Simulation summary

compound, space group, case, experiment, method, remark, calculated band gap [eV]
Nb2Si3C4Ge, R3m, -, -, DFT (LDA), -, 0.00
ordered WTe0.75S1.25, -, "ultrathin sheet, -0.75% in-plane biaxial strain", -, SCAN, -, 0.00
Pb2ZrTiO6, Imm2, +0.75% shear strain between [001] and [010], -, DFT-PBEsol, -, 2.39
SrCeO3 (strontium cerium oxide), "P3m1, #156", -, -, B3LYP, -, 3.70
HfMg4SiO8, "C2/m, #12", "ε = +2% along [010], all other strain components zero", -, revPBE, -, 3.32
InGaPSb, "Pmm2, #25", -, -, hybrid DFT (HSE06), "doubtful: the step to a band edge, which was taken from another method's bands, may not hold here", 0.00
w-BN, P63mc, +2.4% biaxial strain in the (0001) plane, "unstrained BN (hexagonal, P63/mmc): band gap 5.9 eV (direct)", hybrid DFT (HSE06), -, 6.80
gamma-lithium beryllium silicate, -, "-1.5% equibiaxial strain in (001), other strain components zero", -, PBE0@PBE, -, 8.57
beta-trilithium nitride, -, -, Li3N (P6/mmm): band gap 2.2 eV (300 K), HSE06@PBE, -, 2.31
ordered AlP0.5As0.5, "R3m, #160", at 2 GPa, -, HSE06@PBE, -, 2.05
ZnPbGeSe4, "I-4, #82", constrained to the PbZnSiSe4 lattice, -, HSE06@PBE, -, 1.10
vacancy-ordered double perovskite Rb2TeBr6, Fm-3m, -, "optical gap 2.0 eV (300 K, diffuse reflectance)", PBE0@PBE, -, 3.35
Ru3LaSi2, "P6/mmm, #191", (0001) in-plane biaxial strain of +1.5%, "unstrained Ru3LaSi2 (phase not stated): band gap 0 eV (a metal, no gap)", DFT-PBEsol, -, 0.00
RbCsGeBrI5, "Imm2, #44", -, -, DFT-PBEsol, -, 0.00
W2VTa3N6, "Pmm2, #25", (001) in-plane biaxial strain of +3%, -, DFT (r2SCAN), -, 0.00
t-zirconium oxide, -, -, band gap 5.8 eV (tetragonal), revPBE, -, 4.08
ZnMg10As, "Amm2, #38", -, -, DFT-PBEsol, -, 0.00
ZnO (zinc(II) oxide), "F-43m, #216", -, band gap 3.27 eV (zinc blende), HSE06@PBE, -, 2.54
Al2LiNaO4, "Pc, #7", (100) in-plane biaxial strain of -1%, -, HSE06@PBE, -, 5.83
HfCoNiSi2, I-4m2, +0.75% biaxial strain in the (100) plane, -, DFT-PBEsol, -, 0.00
Ba2SnTiO6, P4/mmm, +1% biaxial strain in the (110) plane, -, vdW-DF-cx, -, 1.88
ZnIn2S4 (indium zinc sulfide), "Aem2, #39", -, ZnIn2S4 (phase not stated): band gap 2.29 eV, HSE06@PBE, -, 2.47
CdHgTe2, Cm, Cm order with 39% unlike pairs, -, PBE+rVV10L, -, 0.00
Na2CO3, C2/m, -, -, HSE06@PBE, -, 5.67
Mo (molybdenum), -, uniaxial [111] strain of +2.4%, "unstrained Mo (Im-3m): band gap 0 eV (a metal, no gap)", DFT-PBE, -, 0.00
CoF2, P42/mnm, on the lattice of MnF2, -, hybrid DFT (HSE06), -, 5.08
Sc2Ag2TeSe3, "Fmm2, #42", -, -, DFT (r2SCAN), -, 1.56
Ca2OTe, "R-3m, #166", -, -, HSE06@PBE, -, 1.31
LaSi (lanthanum monosilicide), "Cmcm, #63", -, "LaSi (Pnma): band gap 0 eV (metallic, no gap)", DFT-PBEsol, -, 0.00
Sb2STe2, Cm, -, -, rev-vdW-DF2, doubtful: the gap is so narrow that the bands may be crossed or inverted, 0.13
M'-yttrium orthotantalate, "P2/c, #13", "+3% equibiaxial strain in (100), other strain components zero", "YTaO4 (P2/c): optical gap 5.1 eV (at an unstated temperature, from absorption and luminescence, on a powder)", DFT (LDA), -, 3.92
AlB3As4, P-43m, -4.5% biaxial strain in the (001) plane, -, hybrid DFT (HSE06), -, 0.98